Simulation summary

Formula & Symmetry & Case & observed & Theory & Remark & Calculated band gap [eV] \\
\hline
Ba$_3$ZnP$_2$Te & P4/mmm, tetragonal & - & - & HSE06@PBE & - & 0.9 \\
In$_3$GaTe$_2$Se$_2$ & P3m1, trigonal & biaxial ε$_∥$ = +0.8%, (0001) plane & - & r²SCAN+D3(BJ) & - & 0.4 \\
zinc-blende BeSe & F-43m & - & band gap 4.2 eV & HSE06@PBE & - & 3.5 \\
Ge4SSeTe2 & - & 2D sheet & - & rev-vdW-DF2 & - & 0.6 \\
ZrSiC$_2$ & P6$_3$mc, hexagonal & -3% (10$\bar{1}$0) biaxial strain, out-of-plane dimension fixed & - & HSE06@PBE & doubtful: the k-points may have missed a band edge, or a crossing of bands & 1.3 \\
Y$_2$Sc$_3$AlN$_6$ & C2/m, monoclinic & - & - & DFT (r2SCAN) & - & 0.6 \\
BP & P6$_3$/mmc, hexagonal & - & BP (adamantine, F-43m): band gap 2.0 eV (300 K) & HSEsol & - & 0.4 \\
Zn$_2$InGaO$_5$ & P6$_3$/mmc, hexagonal & - & band gap 3.16 eV (powder, diffuse reflectance) & HSE06@PBE & doubtful: the step to a band edge, which was taken from another method's bands, may not hold here & 2.9 \\
ordered PbGe$_{0.5}$Sn$_{0.5}$ & P3m1, trigonal & under 4 GPa pressure & - & WC & - & 0.0 \\
sudburyite (PdSb) & P6$_3$/mmc, hexagonal & - & band gap 0 eV (B8_1, a metal, no gap) & revTPSS & - & 0.0 \\
Cd$_5$ZnP$_2$BiAs & Amm2, orthorhombic & biaxial ε$_∥$ = -1.5%, (001) plane & - & DFT (PBE) & - & 0.0 \\
In3GaP2As2 & Cm & +1.5% biaxial strain in the (001) plane & - & GLLB-SC & - & 0.6 \\
CrMn$_2$GaN & Pmm2, orthorhombic & - & - & PW91 & doubtful & 0.0 \\
WC-type MoP & - & -3% (10$\bar{1}$0) biaxial strain, out-of-plane dimension fixed & unstrained MoP (P-6m2): band gap 0 eV (a metal, no gap) & DFT (PBEsol) & - & 0.0 \\
W$_2$MoReS$_8$ & P$\bar{6}$m2, hexagonal & under 2 GPa pressure & - & rSCAN & - & 0.0 \\
LaAl3C3 & P63/mmc & -2.4% biaxial strain in the (0001) plane & - & DFT (PBEsol) & - & 0.0 \\
HfZrSe4 & Pc & +2% biaxial strain in the (010) plane & - & HSE06@PBE & - & 1.7 \\
AgInSTe & I2$_1$2$_1$2$_1$, orthorhombic & -2.25% uniaxial strain parallel to [010] & - & HSE06@PBE & - & 1.0 \\
ordered Mg$_{0.5}$Zn$_{0.5}$Se & P$\bar{4}$m2, tetragonal & +1% (100) biaxial strain, out-of-plane dimension fixed & - & DFT (PBE) & - & 1.6 \\
ScInSi$_2$O$_7$ & C2, monoclinic & - & - & r²SCAN0 & - & 6.6 \\
BaSnZr$_2$O$_6$ & Pmm2, orthorhombic & biaxial ε$_∥$ = -2.4%, (010) plane & - & DFT (r2SCAN) & - & 3.2 \\
PbGe3Te4 & Pm & - & - & HSE06@PBE & - & 0.4 \\
WNbSSe$_3$ & P3m1, trigonal & at the lattice parameters of WTiSSe$_3$ & - & PBE+D3(BJ) & - & 0.0 \\
NbPdSi$_2$ & P2$_1$/m, monoclinic & under 6 GPa pressure & - & WC & - & 0.0 \\